Calculated properties

1. Zn4CI4 [I4/mmm]: r2SCAN meta-GGA density 6.270 g/cm³, mean distance to the nearest neighbour 2.634 Å, lattice constant a 5.048 Å, lattice constant c 16.24 Å, mean distance from the Zn site to its first shell of neighbours 2.366 Å
2. CoAsP [P21], -3.6% biaxial strain in the (001) plane: DFT (PBE) (remark: doubtful) strain normal to the (001) plane 2.244 %
3. Cs2NaBiF6 [P4/mmm]: DFT (PBEsol) (remark: doubtful) lowest optical phonon at the zone centre (negative if imaginary) -66.38 cm⁻¹
4. Al2NP [R3m], +1% uniaxial strain along [1-100]: PET-MAD-S 1.6 (machine-learned potential) lowest optical phonon at the zone centre (negative if imaginary) 167.0 cm⁻¹
5. HfTiCl8 [P2], +1.5% uniaxial strain along [001]: PBE+D3(BJ) energy relative to the unstrained cell 0.218 meV/atom, uniaxial stress, positive in tension 0.175 GPa
6. Sr6Cr5O15 [C2]: PBE+U volume 13.6 Å³ per atom
7. SrTiO3 [P63/mmc], +2.4% biaxial strain in the (0001) plane: DFT (PBEsol) calculated band gap 1.69 eV [measured: unstrained SrTiO3 (Pm-3m): band gap 3.2 eV (298 K)]
8. LaRu2Ge2 [I4/mmm], +2% biaxial strain in the (110) plane: DFT (PBEsol) lattice constant a 4.288 Å, lattice constant c 10.25 Å, density 8.570 g/cm³, mean distance to the nearest neighbour 2.611 Å, shortest distance from La to its first shell of neighbours 3.296 Å, longest distance from La to its first shell of neighbours 3.728 Å [measured: unstrained LaRu2Ge2 (I4/mmm): a = 4.314, c = 10.129 Å (polycrystal, X-ray diffraction)]
9. VPt2Se4Te2 [P-3m1], -1% biaxial strain in the (0001) plane: PBE+D3(BJ) volume 21.5 Å³ per atom
10. Si8CGe7 [Amm2], +1% uniaxial strain along [100]: DFT (PBE) density of states within about 0.4 eV of the Fermi level 0.064 states/eV per atom
11. Cu2WO4 [Fd-3m]: SevenNet-l3i5 (machine-learned potential) volume 12.0 Å³ per atom [measured: Cu2WO4 (P1): volume 12.58 Å³/atom (diffraction)]
12. In2Ga2SSe3 [R3m], -1.6% biaxial strain in the (0001) plane: PET-OMAD-S+D3(BJ) (machine-learned potential) volume 23.8 Å³ per atom
13. AlLuO3 [P3m1]: HSE06 hybrid DFT calculated smallest direct gap 4.896 eV
14. Pb6PAs3 [R-3m]: DFT (PBEsol) (remark: without LO-TO splitting) highest zone-center phonon frequency 175 cm⁻¹
15. GeBi4Te7 [P-3m1]: DFT-LDA (remark: doubtful: it includes the strain energy of another functional's geometry) formation energy -0.17 eV per atom [measured: formation enthalpy -191 kJ/mol]
16. CaMgTe4 [P21/c]: DFT (PBE) lattice constant a 7.384 Å, lattice constant b 7.320 Å, lattice constant c 7.340 Å, density 4.813 g/cm³, mean distance to the nearest neighbour 2.887 Å, β of the conventional cell 91.70 °